DFT results

GGA-PBEsol run on HP3-silicon disulfide (110), thickness t = 7.8 Å finished: surface energy per unit area = 0.7 J/m²
GGA-PBEsol run on C14 Laves phase CaLi₂ (101̄0) in P6₃/mmc, thickness t = 5.3 Å finished: surface energy per unit area = 0.5 J/m²
GGA-PBE run on antifluorite potassium telluride, Sb_Te defect, 1 in every 8 substituted (remark: doubtful) finished: total magnetization of the cell = 1 μB
PBE+rVV10L run on barium strontium oxide BaSrO₂ in P4/mmm, (110) face, thickness t = 8.2 Å (remark: doubtful: it includes the strain energy of another functional's geometry) finished: surface energy per unit area = 0.5 J/m²
GGA-PBEsol run on tellurium-I (0001), thickness t = 11.9 Å finished: theoretical minimum vertical band gap = 0.518 eV; vs observed: bulk Te (P3121): band gap 0.33 eV
MACE-MPA-0 (machine-learned potential) run on scandium aluminate in R3̄ finished: Hill shear modulus = 96.56 GPa, isotropic Young's modulus in the Voigt–Reuss–Hill (VRH) scheme = 248.8 GPa, single-crystal elastic constant C11 = 347.3 GPa, single-crystal elastic constant C12 = 151.4 GPa, single-crystal elastic constant C13 = 111.0 GPa, single-crystal elastic constant C33 = 326.0 GPa; vs observed: ScAlO3 (perovskite, Pnma): shear modulus 140 GPa (isotropic aggregate)
GGA-PBEsol run on Al₅AsSb₄ in Cm finished: a = 7.412 Å, b = 4.299 Å, unit-cell edge length c = 17.64 Å, theoretical density = 4.157 g/cm^3, average nearest-neighbour interatomic distance = 2.599 Å, average distance between Sb and its 4 nearest neighbours = 2.645 Å
GGA-PBEsol run on lithium strontium germanide LiSr₂Ge₃ in Pnnm, (010) face, thickness t = 11.7 Å finished: electronic DOS in a window of about ±0.2 eV centered on the Fermi energy = 0.205 states/eV per atom
GGA-PBE run on titanium chromium sulfide TiCrS₂ in P3̄m1, (101̄0) face, thickness t = 8.8 Å finished: theoretical electronic band gap = 0.0 eV
GGA-PBE run on rutile-type silica (110), thickness t = 12.0 Å finished: ionisation energy = 8.0 eV; vs observed: SiO2 (amorphous): ionisation energy 9.4 eV
GGA-PBE run on magnesium copper phosphide MgCuP in Pnma, Se_P defect, dopant: Se, 12.5% finished: a = 6.595 Å, b = 3.868 Å, unit-cell edge length c = 7.246 Å, mean distance between the dopant and its 9 nearest neighbours = 2.761 Å, relative change in mean atomic volume = 2.832 %
optB86b-vdW run on ε-gallium selenide, isolated sheet, 1L finished: ionisation energy = 6.0 eV; vs observed: GaSe (P-6m2): ionisation energy 5.4 eV (ultraviolet photoemission in ultrahigh vacuum)
GGA-PBEsol run on WMoTe4 in Pmma (remark: doubtful) finished: mh* (harmonic average over directions) = 1.330 m₀
r²SCAN run on Sn₃Si₅C₄Ge₄ in P3m1, Va_Sn⁰ defect (next to 3 C), supercell of 48 atoms finished: electronic DOS in a window of about ±0.4 eV centered on the Fermi energy = 0.192 states/eV per atom
r²SCAN run on sodium iron arsenide (100) in P4/nmm, thickness t = 5.8 Å (remark: doubtful) finished: theoretical electronic band gap = 0.0 eV
MEAM (force field) run on Mn₃Fe₃Co₂ intermetallic in P4̄m2 finished: bulk elastic modulus = 170 GPa